r²SCAN run on LiF (space group Fm-3m) finished: a-axis length = 3.976 Å, density = 2.741 g/cm3, average nearest-neighbor distance ⟨dNN⟩ = 1.988 Å, average nearest-neighbor distance around Li (CN = 6) = 1.988 Å [lab value: a = 4.026 Å (cubic, 298 K, asymmetric X-ray film method), density = 2.635 g/cm³ (cubic, 293 K)]
r²SCAN run on orthorhombic Cu2GeSe3 (space group Imm2), Sn substituting for Se (Sn_Se) (next to 2 Cu and 2 Ge), 1 out of 15 finished: a-axis length = 4.003 Å, b-axis length = 11.69 Å, c-axis lattice parameter = 5.605 Å, average nearest-neighbor distance at the 4-coordinate dopant site = 2.634 Å, change in average atomic volume = 1.345 %
r²SCAN run on Zr5BN4 (space group I4/m), Ti substituting for Zr (Ti_Zr) (next to 1 B and 5 N), 1 out of 15 finished: a-axis length = 7.327 Å, c-axis lattice parameter = 4.614 Å, average nearest-neighbor distance at the 6-coordinate dopant site = 2.266 Å, change in average atomic volume = -1.250 %
HSE06 run on CuBi3O6 (space group P2/m) finished: a-axis length = 4.007 Å, b-axis length = 5.546 Å, c-axis lattice parameter = 6.739 Å, density = 8.921 g/cm3, average nearest-neighbor distance ⟨dNN⟩ = 2.050 Å, angle between the a and c axes of the conventional cell = 102.1 °
r²SCAN run on TaRh7 (space group Fm-3m), Fe substituting for Rh (Fe_Rh) (next to 12 Rh), 1 out of 28 finished: a-axis length = 7.666 Å, average nearest-neighbor distance at the 12-coordinate dopant site = 2.708 Å, change in average atomic volume = -0.116 %
GGA-PBEsol run on Mg2Au3Ag4 (space group C2/m) finished: a-axis length = 9.233 Å, b-axis length = 4.075 Å, c-axis lattice parameter = 8.582 Å, density = 11.72 g/cm3, average nearest-neighbor distance ⟨dNN⟩ = 2.835 Å, angle between the a and c axes of the conventional cell = 109.9 °
HSE06 run on delafossite LaCuO2 (space group R-3m), Ge substituting for Cu (Ge_Cu), 1 out of 8 finished: a-axis length = 3.846 Å, c-axis lattice parameter = 16.84 Å, average nearest-neighbor distance at the 2-coordinate dopant site = 1.835 Å, change in average atomic volume = -0.624 %
GGA-PBEsol run on Gd2CoAl4Ge2 (space group I4/mmm) finished: a-axis length = 4.104 Å, c-axis lattice parameter = 19.44 Å, density = 6.358 g/cm3, average nearest-neighbor distance ⟨dNN⟩ = 2.613 Å, minimum nearest-neighbour distance = 2.417 Å [lab value: a = 4.139, c = 19.543 Å (295 K, powder X-ray diffraction)]
r²SCAN run on Fe11Si5 (space group Pm-3m), Ga substituting for Fe (Ga_Fe) (next to 8 Fe), 1 out of 22 finished: a-axis length = 5.528 Å, average nearest-neighbor distance at the 8-coordinate dopant site = 2.406 Å, change in average atomic volume = -0.412 %
r²SCAN run on Ga2AlSb3 (space group Pmm2), Mg substituting for Ga (Mg_Ga) (site 2 of 3), 12.5% Mg doping finished: a-axis length = 4.362 Å, b-axis length = 13.01 Å, c-axis lattice parameter = 6.219 Å, average nearest-neighbor distance at the 4-coordinate dopant site = 2.753 Å, change in average atomic volume = 1.246 %
r²SCAN run on Nb2Mo4IrAl (space group Pm) finished: a-axis length = 5.008 Å, b-axis length = 5.018 Å, c-axis lattice parameter = 5.051 Å
r²SCAN run on Cu3PSe4 (space group I-42m) finished: a-axis length = 5.503 Å, c-axis lattice parameter = 10.80 Å
r²SCAN run on A15 Nb3Si, Bi substituting for Si (Bi_Si), 6.25% Bi doping finished: a-axis length = 5.116 Å, average nearest-neighbor distance at the 12-coordinate dopant site = 2.973 Å, change in average atomic volume = 1.040 %
r²SCAN run on Pb2SSe (space group P4/nmm) finished: a-axis length = 4.297 Å, c-axis lattice parameter = 12.17 Å
GGA-PBEsol run on L21 ErCu2In finished: a-axis length = 6.524 Å [lab value: a = 6.581 Å (MnCu2Al type)]
r²SCAN run on In5Ga3N8 (space group Pm), Al substituting for In (site 3 of 5), 1 in 10 finished: a-axis length = 5.868 Å, b-axis length = 3.372 Å, c-axis lattice parameter = 10.98 Å, average nearest-neighbor distance at the 4-coordinate dopant site = 1.952 Å, change in average atomic volume = -2.328 %
r²SCAN run on La3RhIn3Sn2 (space group P-62m) finished: a-axis length = 7.766 Å, c-axis lattice parameter = 4.628 Å, density = 7.566 g/cm3, average nearest-neighbor distance ⟨dNN⟩ = 2.989 Å, minimum nearest-neighbour distance = 2.915 Å
r²SCAN run on In5AlAs2Sb4 (space group Pm), Pb substituting for In (Pb_In) (site 1 of 5), 1 out of 10 finished: a-axis length = 7.817 Å, b-axis length = 4.511 Å, c-axis lattice parameter = 11.05 Å, average nearest-neighbor distance at the 4-coordinate dopant site = 2.909 Å, change in average atomic volume = 1.913 %
r²SCAN run on YB4 (space group P4/mbm), Sc substituting for Y (Sc_Y), 1 out of 8 finished: a-axis length = 7.082 Å, c-axis lattice parameter = 4.006 Å, average nearest-neighbor distance at the 18-coordinate dopant site = 2.798 Å, change in average atomic volume = -0.882 %
GGA-PBEsol run on Mg2VO4 (space group Fd-3m), Ca substituting for Mg (Ca_Mg), 1 out of 8 finished: a-axis length = 8.415 Å, average nearest-neighbor distance at the 6-coordinate dopant site = 2.232 Å, change in average atomic volume = 3.197 %
r2SCAN+D3(BJ) run on HfSn3S5Se3 (space group Pm), Al substituting for Sn (Al_Sn) (site 2 of 3), 1 out of 9 finished: a-axis length = 8.833 Å, b-axis length = 3.654 Å, c-axis lattice parameter = 8.931 Å, average nearest-neighbor distance at the 6-coordinate dopant site = 2.504 Å, change in average atomic volume = -1.290 %
r²SCAN run on Cu3NbS3Se (space group R3m) finished: a-axis length = 7.884 Å, c-axis lattice parameter = 9.410 Å
GGA-PBEsol run on La2AuGe (space group P4/mmm), Cu substituting for Au, 1 in 8 finished: a-axis length = 3.625 Å, c-axis lattice parameter = 7.665 Å, average nearest-neighbor distance at the 8-coordinate dopant site = 3.188 Å, change in average atomic volume = -0.547 %
r²SCAN run on In4NP3 (space group Pmm2) finished: a-axis length = 4.008 Å, b-axis length = 8.098 Å, c-axis lattice parameter = 5.625 Å